{"formula": "rock-salt CaO", "sg": "Fm-3m", "case": "+1% biaxial strain in the (001) plane", "xc": "PBEsol+D4", "calculated band gap [eV]": 3.49, "experimental value": "unstrained CaO (rocksalt, Fm-3m): band gap = 6.9 eV"}
{"formula": "Ag4Sn", "sg": "Ccce", "xc": "GGA-PBEsol", "volume [Å³ per atom]": 19.7}
{"formula": "monoclinic SnGeSb2Te5", "sg": "Cm", "case": "uniaxially strained by +2% along [001]", "xc": "r²SCAN", "lattice constant a [Å]": 14.05, "lattice constant b [Å]": 6.176, "lattice constant c [Å]": 10.00, "density [g/cm³]": 5.891, "mean distance to the nearest neighbour [Å]": 2.862, "shortest distance from Te to its first shell of neighbours [Å]": 2.717, "experimental value": "unstrained SnGeSb2Te5 (trigonal, P-3m1): density = 6.46 g/cm³ (X-ray density)"}
{"formula": "Ge3Si", "sg": "P3m1", "case": "-2.25% biaxial strain in the (0001) plane", "xc": "B3PW91", "calculated band gap [eV]": 1.06}
{"formula": "Ga2PCl", "sg": "Pmn21", "xc": "GGA-PBE", "remark": "without LO-TO splitting", "top optical phonon [cm⁻¹]": 319}
{"formula": "monoclinic Sc2YN3", "sg": "C2/m", "xc": "GGA-PBEsol", "energy of formation [eV per atom]": -1.97}
{"formula": "trigonal Mg2CdPAs", "sg": "P3m1", "xc": "PET-OMAD-S (machine-learned potential)", "elastic constant C44 [GPa]": 26.09}
{"formula": "rhombohedral ZnNiO2", "sg": "R-3m", "xc": "LDA (VWN)", "largest spin moment on one atom [μB]": 1.495}
{"formula": "monoclinic TaSbO5", "sg": "Pm", "xc": "GGA-PBE", "mean electron mass [electron masses]": 0.46}
{"formula": "cubic In4P3N", "sg": "P-43m", "xc": "GFN1-xTB (tight binding)", "volume [Å³ per atom]": 24.2}
{"formula": "C54 TiSi2", "xc": "GGA-PBEsol", "lattice constant a [Å]": 4.758, "lattice constant b [Å]": 8.177, "lattice constant c [Å]": 8.507, "density [g/cm³]": 4.176, "mean distance to the nearest neighbour [Å]": 2.524, "shortest distance from Ti to its first shell of neighbours [Å]": 2.537, "experimental value": "a = 4.8, b = 8.268, c = 8.552 Å (diffraction, on the paper's own axes), density = 4 g/cm³ (orthorhombic)"}
{"formula": "tetragonal Cu3Au5", "sg": "I4/mmm", "case": "uniaxially strained by -2.4% along [110], zero transverse strain", "xc": "GGA-PBEsol", "mean distance to the nearest neighbour [Å]": 2.718, "shortest distance from Cu to its first shell of neighbours [Å]": 2.718, "longest distance from Cu to its first shell of neighbours [Å]": 2.777}
{"formula": "rhombohedral Co3SeSi2S", "sg": "R3m", "xc": "GGA-PBEsol", "energy of formation [eV per atom]": -0.30}
{"formula": "rhombohedral ScSbSe2Te", "sg": "R3m", "xc": "SevenNet-0+D3(BJ) (machine-learned potential)", "bulk modulus [GPa]": 42}
{"formula": "Ti3V2S2Se8", "sg": "P3m1", "xc": "PBE+D3(BJ)", "density [g/cm³]": 5.404, "mean distance to the nearest neighbour [Å]": 2.481, "lattice constant a [Å]": 3.395, "lattice constant c [Å]": 28.98, "mean distance from the Ti site to its 6 nearest neighbours [Å]": 2.508}
{"formula": "SnSi5Ge6", "sg": "Pmm2", "case": "-0.75% uniaxial strain along [010]", "xc": "SevenNet-0 (machine-learned potential)", "volume [Å³ per atom]": 22.8}
{"formula": "HgCdSe2", "sg": "P3m1", "case": "+3% shear strain between [1-100] and [0001]", "xc": "PET-OMAD-S+D3(BJ) (machine-learned potential)", "remark": "without LO-TO splitting", "top optical phonon [cm⁻¹]": 192}
{"formula": "rutile MgF2", "xc": "AM05", "remark": "doubtful: it includes the strain energy of another functional's geometry", "energy relative to the Pa-3 structure [meV/atom]": -61.34}
{"formula": "tetragonal Pb2ZrTiO6", "sg": "P4mm", "case": "uniaxially strained by -3% along [110]", "xc": "GW (G0W0@PBE)", "calculated smallest direct gap [eV]": 3.642}
{"formula": "rhombohedral PbSb2Te4", "sg": "R-3m", "case": "(0001) plane strained biaxially by +4.5%", "xc": "r2SCAN+rVV10", "calculated band gap [eV]": 0.20}
{"formula": "monoclinic GaAl2N3", "sg": "Cm", "case": "(001) plane strained biaxially by +3.6%, remaining dimensions unchanged", "xc": "GGA-PBE", "mean distance to the nearest neighbour [Å]": 1.951, "shortest distance from Ga to its first shell of neighbours [Å]": 1.997, "longest distance from Ga to its first shell of neighbours [Å]": 2.034}
{"formula": "In4AlP3Sb2", "sg": "Cm", "xc": "GGA-PBEsol", "volume [Å³ per atom]": 27.5}
{"formula": "trigonal ZrHf2SSe5", "sg": "P3m1", "case": "uniaxially strained by +1% along [0001]", "xc": "HSE06@PBE", "calculated smallest direct gap [eV]": 2.153}
{"formula": "rhombohedral YNb", "sg": "R-3m", "xc": "PET-OMat-S (machine-learned potential)", "volume [Å³ per atom]": 23.4}
{"formula": "chalcopyrite CdGeP2", "sg": "I-42d", "xc": "LDA", "calculated smallest direct gap [eV]": 0.923, "experimental value": "band gap = 1.8 eV"}
{"formula": "As2Se3", "case": "freestanding sheet, fixed Sb2Se3 cell", "xc": "HSE06@PBE", "ionization potential [eV]": 5.78}
{"formula": "orthorhombic GeSe", "xc": "GW (G0W0@PBEsol)", "calculated band gap [eV]": 0.86, "experimental value": "band gap = 1.2 eV (optical)"}
{"formula": "rhombohedral InGa2AlSb4", "sg": "R3m", "case": "uniaxially strained by +3% along [0001]", "xc": "r²SCAN", "volume [Å³ per atom]": 31.1}
{"formula": "MgSiAs2", "sg": "P3m1", "xc": "AM05", "remark": "without LO-TO splitting", "top optical phonon [cm⁻¹]": 428}
{"formula": "diamond (C)", "xc": "HSE", "calculated band gap [eV]": 5.32, "experimental value": "band gap = 5.3 eV (diamond, 298 K)"}
{"formula": "cubic Tl3TaSe4", "sg": "I-43m", "xc": "GGA-PBEsol", "volume [Å³ per atom]": 29.8}
{"formula": "CoCu", "sg": "P4/nmm", "xc": "GGA-PBEsol", "volume [Å³ per atom]": 10.9}